Calculated properties

crystal & symmetry & system & method & remark & volume [Å³ per atom] & experiment \\
\hline
ordered Hf$_{0.25}$Zr$_{0.25}$Ti$_{0.5}$N & R3m & +2% isotropic strain within the (0001) plane & PBE & - & 11 & - \\
ordered Sn$_{0.5}$Si$_{0.5}$O$_2$ & C222$_1$ & - & RPBE & - & 17 & - \\
ordered Ge$_{0.75}$Si$_{0.25}$O$_2$ & P2/m & uniaxial strain ε = +1.6% along [001] & rigid-ion Morse (force field) & - & 9 & - \\
Hf1 O6 Si1 Sn1 & P2 & +2% isotropic strain within the (001) plane & PBEsol & - & 20 & - \\
Ag3 Ni1 & P4/mmm & uniaxial strain ε = -1.5% along [110] & EAM (force field) & - & 16 & - \\
ordered LaAuGe$_{0.5}$Sn$_{0.5}$ & P3m1 & - & PBE & - & 25 & - \\
TaNbP2 & P3m1 & - & PBE & - & 16 & - \\
Ag1 In1 S1 Te1 & C2 & ordered, space group I212121 & MACE-MPA-0+D3(BJ) (machine-learned potential) & - & 29 & - \\
GaP & P4/mmm & - & SCAN & - & 16 & GaP (F-43m): volume 20.24 Å³/atom (diffraction) \\
ordered AlTe$_{0.25}$Se$_{0.25}$S$_{0.5}$ & P3m1 & uniaxial strain ε = +1% along [11$\bar{2}$0] & MACE-MPA-0+D3(BJ) (machine-learned potential) & - & 25 & - \\
As1 Ga6 P4 Sb1 & Pm & -3.6% isotropic strain within the (001) plane & PBEsol & - & 21 & - \\
anhydrite (CaSO$_4$) & Cmcm & -1.6% isotropic strain within the (001) plane & r2SCAN & - & 12 & unstrained CaSO4 (Cmcm): volume 12.72 Å³/atom (diffraction) \\
O4 Pd1 V2 & Imma & - & PBE+U & - & 12 & - \\
Co6 Fe1 Mn1 & Fm$\bar{3}$m & - & MEAM (force field) & - & 11 & - \\
La5Pb3Br & P63/mcm & - & PBEsol & - & 31 & - \\
beta-Cu$_2$P$_2$O$_7$ & C2/m & -1% isotropic strain within the (100) plane & CHGNet 0.3.0 (machine-learned potential) & not the ground state & 11 & unstrained Cu2P2O7 (C2/m): volume 10.91 Å³/atom (diffraction) \\
CrB-type ZrNi & - & -0.8% isotropic strain within the (001) plane & r2SCAN & - & 16 & unstrained ZrNi (Cmcm): volume 16.65 Å³/atom (diffraction) \\
Ga2 Ge1 Mn1 Te5 & P3m1 & - & rev-vdW-DF2 & - & 26 & - \\
ordered W$_{0.5}$Mo$_{0.5}$O$_2$ & Cmmm & - & PET-OMAD-S (machine-learned potential) & - & 11 & - \\
antiperovskite Gd$_3$AlC & - & +0.5% isotropic strain within the (001) plane & CHGNet 0.3.0 (machine-learned potential) & - & 24 & - \\
ordered Ta$_{0.5}$Nb$_{0.5}$HfSi$_2$ & Pmmm & - & PBEsol & - & 16 & - \\
Cl4 Hf1 & P2/c & - & MACE-MPA-0+D3(BJ) (machine-learned potential) & - & 28 & volume 27.35 Å³/atom (diffraction) \\
Co1 Cu1 O4 Ti1 & Imma & -1% isotropic strain within the (001) plane & PET-OMAD-S (machine-learned potential) & - & 10 & - \\
CsCl-type CsBr & Pm$\bar{3}$m & - & LDA & - & 36 & - \\